DFT results

We ran HSE06 on hexagonal CaAl2As2 [P6_3/mmc, hexagonal] (on the lattice of CaTl2As2) and found that its calculated Eg^dir is 0.338 eV. We ran HSE06 on beta-iron disilicide (+3% biaxial strain in the (100) plane, other dimensions held) and found that its calculated energy gap is 1.5 eV. Experiment gives unstrained FeSi2 (orthorhombic β, Cmce) a band gap of 0.85 eV (298 K, direct). We ran r2SCAN+D3(BJ) on monoclinic C22I14 [C2/m, monoclinic] and found that its heat of formation is 0.4 eV per atom. When rhombohedral Ga7N3As4 [R3m, rhombohedral] (at 4 GPa) is calculated with PBEsol, the V/N is 17 Å3/atom. We ran SCAN+rVV10 on orthorhombic NbAlRu [Pmma, orthorhombic] and found that its electronic density of states near the Fermi level (within about 0.4 eV) is 0.626 states/eV per atom. When CsTaF6 [R-3] is calculated with PBEsol, the C11 is 1.73 GPa, the C12 is -1.86 GPa, the C13 is 0.58 GPa, the C33 is 4.51 GPa and the C44 is 2.38 GPa. When La2ScAg [I4/mmm] is calculated with PET-OMat-S (machine-learned potential), the C44 is 27.70 GPa, the Voigt-Reuss-Hill Poisson ratio ν_VRH is 0.281, the longitudinal wave velocity of the polycrystalline aggregate is 3.282 km s⁻¹, the polycrystalline transverse sound velocity is 1.810 km s⁻¹ and the Debye temperature from elastic constants is 195.7 K. When rhombohedral NiMoO3 [R-3, rhombohedral] is calculated with r2SCAN, the electronic density of states near the Fermi level (within about 0.2 eV) is 0.299 states/eV per atom, the spin polarisation of the electronic states near the Fermi level is 76.59 % and the largest atomic spin magnetic moment is 1.489 μB. When hexagonal PbZnOTe [P6_3mc, hexagonal] is calculated with r2SCAN, the CBM effective mass is 0.34 m₀. When tetragonal Sr2Pd4ZnSi3 [P-4m2, tetragonal] is calculated with HSE12s (remark: without LO-TO splitting), the maximum zone-center phonon frequency (no LO-TO splitting) is 290 cm^-1. When monoclinic Ca2ZnSn2 [C2/m, monoclinic] is calculated with r2SCAN, the electronic density of states near the Fermi level (within about 0.2 eV) is 0.227 states/eV per atom. We ran r2SCAN on tetragonal K2GeI4 [I4/mmm, tetragonal] and found that its bulk modulus K is 15 GPa. When orthorhombic C13H6F3I2N [P2_12_12_1, orthorhombic] (at 6 GPa) is calculated with HSE06+D3, the lattice constant a is 3.681 Å, the lattice parameter b is 13.27 Å, the c-axis length is 22.10 Å, the mass per unit volume is 2.998 g/cc, the ⟨dNN⟩ is 1.278 Å and the shortest center-to-vertex distance in the I coordination polyhedron is 2.044 Å. Experimentally, C13H6F3I2N (P212121) has a = 4.229, b = 14.112, c = 23.312 Å (120 K, diffraction, on the paper's own axes). When SrVO2H [P4/mmm] is calculated with GAM (remark: doubtful: it includes the strain energy of another functional's geometry), the heat of formation is -1.6 eV per atom. We ran LDA on orthorhombic Ba2SrCdTe4 [Imma, orthorhombic] (Imma order with 46% unlike pairs) (remark: doubtful: it includes the strain energy of another functional's geometry) and found that its relative energy E_rel (reference: P2/m ordering) is 0.246 meV atom⁻¹. When orthorhombic C4H10N2O2 [Pnma, orthorhombic] (+1.6% biaxial strain in the (100) plane, other dimensions held) is calculated with rVV10, the CBM effective mass is 2.36 m₀. When tetragonal Al4MnPd5 [P4/mmm, tetragonal] is calculated with r2SCAN (remark: not the ground state), the V/N is 14 Å3/atom. We ran TPSS on tetragonal Pb2TiSiO6 [P4/mmm, tetragonal] (remark: doubtful) and found that its CBM effective mass is 0.61 m₀. When GeSi7 [I-42m] is calculated with LDA (remark: without LO-TO splitting), the maximum zone-center phonon frequency (no LO-TO splitting) is 511 cm^-1. When C8H6I4 [P-1] is calculated with HSE06+D3(BJ), the calculated energy gap is 3.4 eV. We ran vdW-DF-C09 on Zr2CoNi [Amm2] (-2% uniaxial strain along [001]) and found that its electronic density of states near the Fermi level (within about 0.2 eV) is 0.847 states/eV per atom and its mean carrier speed at the Fermi energy is 3.061 10⁵ m/s. We ran r2SCAN on monoclinic MgAgAlSe3 [Cm, monoclinic] (-3% uniaxial strain along [010]) and found that its CBM effective mass is 0.18 m₀. When KAgPtF6 [P312] (-2% biaxial strain in the (0001) plane) is calculated with r2SCAN, the V/N is 17 Å3/atom. We ran r2SCAN on trigonal CdZnO2 [P3m1, trigonal] (-0.5% uniaxial strain along [1-100]) and found that its lattice constant a is 3.384 Å, its c-axis length is 16.93 Å, its mass per unit volume is 6.202 g/cc, its ⟨dNN⟩ is 2.035 Å, its shortest center-to-vertex distance in the Zn coordination polyhedron is 1.942 Å and its largest Zn–ligand distance in the first coordination shell is 2.039 Å. When cubic barium vanadium sulfide [Pm-3m, cubic] (at 4 GPa) is calculated with PBEsol, the V/N is 20 Å3/atom. In the lab, BaVS3 (P63/mmc) at ambient pressure shows a volume of 22.06 Å³/atom (diffraction). We ran HSE12 on C26H12Se8 [P-1] (on the lattice of C26H12S8) and found that its calculated energy gap is 1.9 eV. When tetragonal Ag2CuAl2 [I4mm, tetragonal] is calculated with HSE06, the heat of formation is -0.1 eV per atom. We ran PET-OMat-S (machine-learned potential) on CrAu3 [I4/mmm] and found that its heat of formation is 0.0 eV per atom. When monoclinic W2P3 [C2/m, monoclinic] is calculated with PET-OMAD-S (machine-learned potential), the V/N is 15 Å3/atom. When Sc4TiTe3 [Pm-3m] is calculated with MACE-MPA-0 (machine-learned potential), the G_VRH is 12.28 GPa, the modulus of elasticity (Hill average) is 34.45 GPa, the C11 is 131.2 GPa, the C12 is 22.63 GPa, the C44 is 1.27 GPa and the Voigt-Reuss-Hill Poisson ratio ν_VRH is 0.402. When trigonal Ga2Al4P5As [P3m1, trigonal] (-3% biaxial strain in the (0001) plane) is calculated with HSE06, the strain component in the direction normal to (0001) is 1.521 %. When rhombohedral La4RhAg2In [R-3m, rhombohedral] is calculated with PBEsol, the heat of formation is -0.4 eV per atom.